Rh$_3$Co$_2$Al$_5$ (C2/m, monoclinic); r2SCAN (remark: doubtful: it includes the strain energy of another functional's geometry); energy of formation -0.9 eV per atom
AgAuPb$_8$ (C222, orthorhombic); SevenNet-l3i5 (machine-learned potential); energy of formation 0.0 eV per atom
NaLi6Sc (R-3m); PET-OMat-S (machine-learned potential); energy of formation 0.1 eV per atom
Cs2Pb2Cl3IBr2 (Pmm2); MACE-MPA-0 (machine-learned potential); energy of formation -1.5 eV per atom
Pt3ZnS6 (Cmmm); PBE; energy of formation -0.3 eV per atom
ordered Hf$_{0.5}$Ti$_{0.5}$TaSi$_4$ (Cm, monoclinic); LAK (remark: doubtful: it includes the strain energy of another functional's geometry); energy of formation -0.3 eV per atom
Ga$_6$PN$_2$As$_3$ (P31m, trigonal); PET-OMat-S (machine-learned potential); energy of formation -0.2 eV per atom
ordered In$_{0.5}$Ga$_{0.25}$Al$_{0.25}$Sb$_{0.5}$As$_{0.5}$ (Cm, monoclinic); PBE; energy of formation -0.2 eV per atom
IrCo$_2$Ni (P2$_1$/m, monoclinic); PET-OMat-S (machine-learned potential); energy of formation 0.0 eV per atom
ReSTe (F-43m, cubic); PBEsol; energy of formation -0.4 eV per atom
Bi$_4$PO$_4$Cl (C2/m, monoclinic); SevenNet-l3i5 (machine-learned potential); energy of formation -0.9 eV per atom
BaSi (Cmcm); MACE-MPA-0 (machine-learned potential); energy of formation -0.4 eV per atom [observed: formation enthalpy = -100 kJ/mol (give or take 0.03, by Knudsen effusion)]
Zr4CN3 (Pm-3m); PBE; energy of formation -1.8 eV per atom
Bi$_3$SbTe$_3$Se$_3$, free-standing 2D crystal; SCAN (remark: doubtful: it includes the strain energy of another functional's geometry); energy of formation -0.2 eV per atom
Pb$_3$S$_2$Se (P-3m1, trigonal); revTPSS; energy of formation -0.6 eV per atom
YScInGaN$_4$ (P2/m, monoclinic); LDA; energy of formation -1.1 eV per atom
Sn$_2$Sb$_2$Te$_5$ (Cm, monoclinic); PBEsol; energy of formation -0.2 eV per atom
PbSi$_9$ (R3m, rhombohedral); r2SCAN; energy of formation 0.1 eV per atom
Co$_2$ZrSi$_2$ (I4/mmm, tetragonal); revPBE (remark: doubtful: it includes the strain energy of another functional's geometry); energy of formation -0.8 eV per atom
ordered ZnSe$_{0.75}$Te$_{0.25}$ (P3m1, trigonal); PET-OMat-S (machine-learned potential); energy of formation -0.6 eV per atom
BiSbSe2Te (R3m); MACE-MPA-0 (machine-learned potential) (remark: doubtful: it includes the strain energy of another functional's geometry); energy of formation -0.3 eV per atom
SrNi$_2$Ge$_2$ (I4/mmm, tetragonal); r²SCAN+rVV10 (remark: doubtful: it includes the strain energy of another functional's geometry); energy of formation -0.5 eV per atom
Hg$_3$Zn$_2$CdS$_3$Se$_3$ (P31m, trigonal); PBEsol; energy of formation -0.4 eV per atom
ordered Sc$_{0.5}$Al$_{0.25}$In$_{0.25}$N (Cm, monoclinic); PBEsol; energy of formation -1.5 eV per atom